Simulation summary

Crystal; Space group; System; Functional; Remark; Maximum zone-center phonon frequency (no LO-TO splitting) [cm^-1]; measured
MoWS4; P-6m2; +2% biaxial strain in the (0001) plane; optB88-vdW; without LO-TO splitting; 441; -
perovskite CsCdF3; -; -1% biaxial strain in the (001) plane; SevenNet-0 (machine-learned potential); without LO-TO splitting; 348; -
ordered Ge0.25Si0.75; C2/m; at 3 GPa; GFN1-xTB (tight binding); without LO-TO splitting; 470; Ge0.25Si0.75 (diamond-type random alloy, Fd-3m): highest zone-centre phonon = 502 cm⁻¹ (film, 300 K, Raman scattering)
PdF2; P42/mnm; on the lattice of CoF2; MACE-MPA-0 (machine-learned potential); without LO-TO splitting; 508; -